Crystal & Symmetry & Functional & Mean atomic volume [Å³ per atom] & experiment \\
\hline
Cs₂GeCl₂F₂ & No. 62 & r2SCAN+rVV10 & 28.0 & - \\
LiSc(CN₂)₂ & No. 12 & HSE06 & 11.4 & - \\
Gd₃Au₅O₁₂ & No. 15 & r²SCAN & 13.4 & - \\
Be₄TeO₇ & No. 216 & r²SCAN & 9.1 & volume = 9.06 Å³/atom (diffraction) \\
Sc₅Pt₂Au₃Sn₃Sb₂ & No. 44 & HSE06 & 22.0 & - \\
Lu2O2(SO4) & C2/c & r²SCAN & 11.2 & - \\
Sr₆La₂Al₅Ta₃O₂₄ & No. 166 & r²SCAN & 11.6 & - \\
Bi2FeInO6 & R3 & r2SCAN+U & 13.5 & - \\